First-principles data

Task: estimate the DFT (r2SCAN) result for Fe2PtNi [P2/m].
Answer: total magnetic moment per atom 1.76 Bohr magnetons per atom

Task: estimate the rVV10 result for SnReS3Se [P3m1].
Answer: total magnetic moment per atom 0.15 Bohr magnetons per atom

Task: estimate the DFT (PBEsol) result for KCeIrO₄ [I4mm, tetragonal].
Answer: total magnetic moment per atom 0.03 Bohr magnetons per atom

In experiments on Ni0.5Mn0.5Al (alloy, Pm-3m), the saturation moment per atom is 0.385 μB (4 K, vibrating sample magnetometry).
Task: estimate the DFT (PBE) result for MnNiAl₂ [P4/mmm, tetragonal].
Answer: total magnetic moment per atom 0.54 Bohr magnetons per atom